DFT results

With r²SCAN+D3(BJ), we obtain for CuO2SSi (Pmc21, No. 26) (at 2 GPa) (remark: doubtful: the k-mesh, or the interpolation on it, may be too coarse) a largest local magnetic moment (spin contribution) of 0.271 μ_B. Calculations on Cd2GaLiS4 (I-42m, No. 121) (on the lattice of LiZn2GaS4) with r²SCAN+D4 yield a lowest ω_opt(Γ) (< 0 if imaginary) of 53.60 1/cm, an average high-frequency dielectric constant of 5.132, a static refractive index n(0) averaged over directions of 2.265 and an extraordinary minus ordinary refractive index of 0.034. With MACE-MPA-0 (machine-learned potential), we obtain for antiperovskite Mn3NPt (on the lattice of Mn3CuN) a lowest ω_opt(Γ) (< 0 if imaginary) of 144.2 1/cm. Calculations on BaIrRhSi2 (I-4m2, No. 119) with PET-OMat-S (machine-learned potential) yield a lowest ω_opt(Γ) (< 0 if imaginary) of 85.89 1/cm. With HSE06 hybrid DFT, we obtain for Ru3Ti4W (I4/mmm, No. 139) a density of states within about 0.2 eV of the Fermi energy of 0.568 states/eV per atom. With DFT (PBEsol), we obtain for Cu4GeS6Sn (Cm, No. 8) (+3% biaxial strain in the (100) plane, other dimensions held) an average nearest-neighbor distance of 2.312 Å, a distance from sulfur to the closest atom in its first coordination shell of 2.284 Å and a longest S–neighbour distance in the first coordination sphere of 2.574 Å. Calculations on Al7AsInN5P2 (Pm, No. 6) (-1% uniaxial strain along [010]) with DFT (PBEsol) (remark: without LO-TO splitting) yield a maximum zone-center phonon frequency (no LO-TO splitting) of 712 1/cm. With WC, we obtain for Al3W (P4/mmm, No. 123) a calculated band-gap energy of 0.0 eV. Calculations on HfMnRhRu (F-43m, No. 216) with DFT (PBEsol) yield a lowest ω_opt(Γ) (< 0 if imaginary) of 160.6 1/cm. With r2SCAN meta-GGA, we obtain for Co3LaPd2 (Cmmm, No. 65) (-3% uniaxial strain along [010]) a longest Co–neighbour distance in the first coordination sphere of 2.660 Å and a strain averaged over the two transverse directions of 1.215 %. Calculations on elpasolite dipotassium sodium hexafluoroaluminate with mBJ (remark: doubtful) yield a hole conductivity effective mass (directional harmonic mean) of 5.438 m₀. Calculations on Br5Cs3Li2 (Imm2, No. 44) with PET-OMAD-S (machine-learned potential) (remark: without LO-TO splitting) yield a maximum zone-center phonon frequency (no LO-TO splitting) of 353 1/cm. With HSE06 hybrid DFT, we obtain for GaMgTaZn (I-4m2, No. 119) (remark: without LO-TO splitting) a maximum zone-center phonon frequency (no LO-TO splitting) of 319 1/cm. Calculations on Al2As3In2P (C2/m, No. 12) (+1.2% biaxial strain in the (001) plane) with r2SCAN meta-GGA yield a V/N of 20 Å³/atom. Calculations on CoNbSi2Ti (I-4m2, No. 119) (at 5 GPa) with r2SCAN meta-GGA yield a cell parameter a of 3.679 Å, a unit-cell edge length c of 10.92 Å, a mass per unit volume of 5.748 g/cc, an average nearest-neighbor distance of 2.438 Å, a distance from niobium to the closest atom in its first coordination shell of 2.448 Å and a longest Nb–neighbour distance in the first coordination sphere of 2.602 Å. Measurements on GeS2 (Fdd2) find a volume of 24.82 Å³/atom (diffraction). With r2SCAN meta-GGA, we obtain for germanium disulfide (GeS2) (Fdd2, No. 43) a V/N of 28 Å³/atom.